DFT results

Within MACE-MPA-0 (machine-learned potential), Sc3In2N5 (space group R3m, #160) is found to have a ΔH_f of -1.0 eV/atom.

Rb5RhSO2 (space group P4/mmm) was studied in r²SCAN, where its calculated energy band gap equals 1.7 eV.

LuMg4La3 (space group P4/mmm, #123) was studied in HSE06, where its calculated energy band gap equals 0.0 eV.

Within r²SCAN, FeTa5 (space group Cmmm, #65) is found to have a density of states N(E) averaged over approximately E_F ± 0.2 eV of 0.957 states/eV per atom, an electron spin polarization in an energy window around E_F of 6.39 % and a maximum local spin moment of 1.691 μ_B.

monoclinic CBr4 (space group C2/c, #15) (at 6 GPa) was studied in PET-OMAD-S+D3(BJ) (machine-learned potential) (remark: without LO-TO splitting), where its maximum zone-center phonon frequency (no LO-TO splitting) equals 666 cm⁻¹.

Within PET-MAD-S 1.6 (machine-learned potential), Mo2S3 (space group P21/m, #11) is found to have a V/N of 17 Å³ per atom. Experimentally, it has a volume of 16.48 Å³/atom (diffraction).

RuPd3Ir2Si3 (space group Ima2) was studied in r²SCAN, where its ΔH_f equals -0.5 eV/atom.

Within PBEsol, Ti2Nb2C3 (space group R-3m) is found to have a ΔH_f of -0.7 eV/atom.

HfAg3NaTe4 (space group P-43m, #215) (+0.8% uniaxial strain parallel to [001]) was studied in HSE06, where its crystallographic density D_x equals 5.756 g/cc, its nearest-neighbor distance averaged over all atoms equals 2.802 angstrom, its shortest Te nearest-neighbour distance equals 2.724 angstrom, its largest Te–ligand distance in the first coordination shell equals 3.065 angstrom and its mean ε_trans equals -0.253 %.

AlV2 (space group Fmmm, #69) was studied in HSE06, where its calculated energy band gap equals 0.0 eV.

Within HSE06, SmKO2 (space group R-3m, #166) (+2.25% [11-20] uniaxial strain, lateral dimensions fixed) is found to have a maximum local spin moment of 4.916 μ_B.

Sc5Ge3 (space group P63/mcm, #193) (biaxially strained by -1.5% in the (0001) plane) was studied in HSE06, where its V/N equals 20 Å³ per atom.